Simulation summary

Q: What does r2SCAN meta-GGA give for orthorhombic C₄V₃W [Pmm2] (on the lattice of WMo3C4)?
A: The ⟨d_NN⟩ is 2.179 Å and the average distance from the V site to its 6 nearest neighbors is 2.193 Å.

Task: estimate the HLE16 result for hexagonal AlAsHNa [P6₃mc] (at 3 GPa).
Answer: orientationally averaged electronic relative permittivity ε_r,∞ 5.320, static refractive index n(0) averaged over directions 2.307 and double refraction (n_e − n_o) -0.497

Task: estimate the HSE06 hybrid DFT result for tetragonal LaNb₂O₆Sr [I4̄2m].
Answer: computed VBM–CBM gap 0.00 eV

Experimentally, F6NS2Sb (C2/m) has a = 9.74, b = 6.644, c = 5.334 Å (single crystal, 183.2 K, single-crystal X-ray diffraction, on the paper's own axes).
Task: estimate the r2SCAN+D3(BJ) result for monoclinic F₆NS₂Sb [C2/m] (at 2 GPa).
Answer: unit-cell parameter a 9.389 Å, b lattice parameter 6.158 Å, c 5.170 Å, crystallographic density D_x 3.487 g/cm3, ⟨d_NN⟩ 1.770 Å and shortest F–X distance (X in the first shell) 1.890 Å